Calculated properties

Compound & Symmetry & Case & Method & Remark & Result & measured \\
\hline
hexagonal delafossite YCuO₂ & - & (101̄0) biaxial strain, ε = -1.2% & LAK & - & theoretical lowest direct band-gap energy E_dir 3.058 eV & - \\
Na₂Li₂SrP₂ & R3̄m & - & LC-ωPBE & - & theoretical lowest direct band-gap energy E_dir 6.471 eV & - \\
RbNa₂VO₄ & I4̄2m & with the lattice vectors of KNa₂VO₄ & r2SCAN meta-GGA & - & theoretical lowest direct band-gap energy E_dir 4.290 eV & - \\
CdV2O6 & P-31m & - & r2SCAN meta-GGA & - & theoretical lowest direct band-gap energy E_dir 1.831 eV & - \\
ordered MgTiIrIn₀.₅Al₀.₅ & P4̄m2 & (001) biaxial strain, ε = +0.5% & HSEsol & - & theoretical lowest direct band-gap energy E_dir 1.546 eV; median optical transition energy 3.224 eV & - \\
C₁₂H₄Cl₄S₄ & P2₁/c & at 3 gigapascals & HSE06+D3(BJ) & - & theoretical lowest direct band-gap energy E_dir 3.247 eV; hole conductivity effective mass (directional harmonic mean) 3.904 mₑ & - \\
ZnSe & P6₃mc & uniaxial [112̄0] strain of -2.4% & HSE06 hybrid DFT & - & theoretical lowest direct band-gap energy E_dir 2.429 eV & unstrained ZnSe (cubic, F-43m): band gap 2.67 eV (300 K) \\
ordered Mg₀.₅Cd₀.₅Se & I4̄2d & - & DD-RSH-CAM & - & theoretical lowest direct band-gap energy E_dir 2.951 eV & - \\
In3GaP2Sb2 & Cm & - & HSE06 hybrid DFT & - & theoretical lowest direct band-gap energy E_dir 0.289 eV & - \\
Sc₂GeO₄ & Fd3̄m & - & HSE06 hybrid DFT & - & theoretical lowest direct band-gap energy E_dir 3.563 eV; hole conductivity effective mass (directional harmonic mean) 1.195 mₑ & - \\
AgAlSiTe4 & I-4 & +0.8% uniaxial strain along [001] & B1WC & - & theoretical lowest direct band-gap energy E_dir 2.497 eV; energy relative to the unstrained structure 0.185 meV/atom; uniaxial stress (+ tensile, − compressive) 0.278 GPa & - \\
CsLaS2 & R-3m & +0.8% biaxial strain in the (11-20) plane & HSE06@PBE & - & theoretical lowest direct band-gap energy E_dir 3.611 eV & - \\
Cu₂SnTe₃ & Imm2 & (010) biaxial strain, ε = +1.5% & HISS & doubtful & theoretical lowest direct band-gap energy E_dir 0.568 eV & - \\
GeBr3 & R-3 & - & HSE06+D3 & - & theoretical lowest direct band-gap energy E_dir 3.934 eV & - \\
CuNbO₃ & R3̄ & - & r2SCAN meta-GGA & - & theoretical lowest direct band-gap energy E_dir 1.276 eV & CuNbO3 (C2/m): smallest direct gap 2.09 eV (powder, diffuse reflectance) \\
ordered Mg₀.₅Zn₀.₅GaAlO₄ & Imm2 & (001) biaxial strain, ε = -1.5% & evGW0@r²SCAN & - & theoretical lowest direct band-gap energy E_dir 6.528 eV; median optical transition energy 14.63 eV & - \\
Ca4AsSe2Cl & I4/mmm & - & HSE06 hybrid DFT & - & theoretical lowest direct band-gap energy E_dir 2.341 eV; Hill shear modulus 30.57 GPa; Young's modulus (Voigt–Reuss–Hill average) 74.55 GPa; elastic stiffness c11 108.1 GPa; elastic stiffness c12 19.59 GPa; elastic stiffness c13 18.88 GPa & - \\
ZrTeS₄ & P2/m & - & HSE06+D3(BJ) & - & theoretical lowest direct band-gap energy E_dir 1.579 eV & - \\
AgAlPbTe₄ & I4̄ & - & HSE06 hybrid DFT & doubtful & theoretical lowest direct band-gap energy E_dir 0.739 eV & - \\
CaF₂ & Fm3̄m & uniaxial [111] strain of -0.5% & GGA-PBEsol & - & theoretical lowest direct band-gap energy E_dir 7.516 eV & unstrained CaF2 (fluorite, Fm-3m): smallest direct gap 11.7 eV (single crystal, Γ15-Γ1 interband transition, above exciton peak, reflection spectra) \\
ordered In₀.₅Al₁.₅NP & P3m1 & with the lattice vectors of GaAl₃N₂P₂ & HSE06 hybrid DFT & - & theoretical lowest direct band-gap energy E_dir 0.507 eV & - \\
K5CuO2Te & P4/mmm & - & HSE06 hybrid DFT & - & theoretical lowest direct band-gap energy E_dir 2.597 eV & - \\
Ag₃VO₄ & P4̄3m & - & AM05 & - & theoretical lowest direct band-gap energy E_dir 1.173 eV & - \\
CdSnO₃ & R3̄ & at 10 gigapascals & QSGW & - & theoretical lowest direct band-gap energy E_dir 4.188 eV & CdSnO3 (ilmenite, R-3) at ambient pressure: band gap 3.07 eV \\
ZrTeFI & R3m & with the lattice vectors of ZrTeHI & HSE06+D3(BJ) & - & theoretical lowest direct band-gap energy E_dir 0.517 eV; hole conductivity effective mass (directional harmonic mean) 0.460 mₑ & - \\
InAl3P4 & Amm2 & +1% biaxial strain in the (100) plane & evGW0@PBEsol & - & theoretical lowest direct band-gap energy E_dir 2.076 eV & - \\
ordered In₀.₅Al₀.₅P & P3m1 & with the lattice vectors of InAlAs₂ & HSE06 hybrid DFT & - & theoretical lowest direct band-gap energy E_dir 1.764 eV; hole conductivity effective mass (directional harmonic mean) 0.277 mₑ & In0.5Al0.5P (alloy, F-43m): smallest direct gap 2.69 eV (film, 5 K) \\
HRhS₂ & Pmn2₁ & (010) biaxial strain, ε = +1.6% & DFT-LDA & - & theoretical lowest direct band-gap energy E_dir 0.406 eV & - \\
ordered Mg₀.₆Cd₀.₂Zn₀.₂Se₀.₂Te₀.₈ & Cm & - & r2SCAN meta-GGA & - & theoretical lowest direct band-gap energy E_dir 1.825 eV & - \\
GaBNP & C2/m & - & HSE06 hybrid DFT & - & theoretical lowest direct band-gap energy E_dir 2.770 eV; hole conductivity effective mass (directional harmonic mean) 0.494 mₑ & - \\
HfZr₂S₅Te & P1 & (001) biaxial strain, ε = -2% & DFT-LDA & - & theoretical lowest direct band-gap energy E_dir 0.893 eV & - \\
HfTiSnS₆ & R3̄ & uniaxial [112̄0] strain of +2.25% & B1WC & - & theoretical lowest direct band-gap energy E_dir 1.581 eV & - \\